DFT results

BrClGdH (space group #164) / r2SCAN+rVV10 / volume per atom: 21 Å³ per atom
barium metavanadate (space group #21) / r2SCAN meta-GGA / volume per atom: 16 Å³ per atom
ZnSnxGe1−xP2 (x = 0.5) (space group #122), random substitutional alloy / r2SCAN meta-GGA / volume per atom: 21 Å³ per atom
BexZn1−xSiN2 (x = 0.5) (space group #33), random substitutional alloy / r2SCAN meta-GGA / volume per atom: 9 Å³ per atom
FGaTe (space group #58) / r2SCAN+rVV10 / volume per atom: 23 Å³ per atom
BexV1−xSe (x = 0.967) (space group #216), random substitutional alloy / r2SCAN meta-GGA / volume per atom: 17 Å³ per atom
Fr2I3K (space group #164) / r2SCAN+rVV10 / volume per atom: 54 Å³ per atom
strontium metagermanate (space group #221) / r2SCAN meta-GGA / volume per atom: 11 Å³ per atom [expt.: SrGeO3 (C2/c): volume = 15.91 Å³/atom (293 K, diffraction)]
STi2 (space group #58) / r2SCAN meta-GGA / volume per atom: 15 Å³ per atom [expt.: volume = 14.72 Å³/atom (diffraction)]
Zn2MoO4(Se0.2Te0.8O3) (space group #4), random substitutional alloy / r2SCAN meta-GGA / volume per atom: 14 Å³ per atom
CaSnxZr1−xO3 (x = 0.25) (space group #62), random substitutional alloy / r2SCAN meta-GGA / volume per atom: 13 Å³ per atom
YScO3 (space group Ibca) / r2SCAN meta-GGA / volume per atom: 13 Å³ per atom
Cu2Cd0.5Co0.5SnS4 (space group #121), random substitutional alloy / r2SCAN meta-GGA / volume per atom: 20 Å³ per atom
Ge3La4S12 (space group #161) / r2SCAN meta-GGA / volume per atom: 24 Å³ per atom
C13H14Cl2N2Pb (space group #11) / r2SCAN+rVV10 / volume per atom: 11 Å³ per atom
La2Sn1.8Zr0.2O7 (space group Fd-3m), random alloy / r2SCAN meta-GGA / volume per atom: 14 Å³ per atom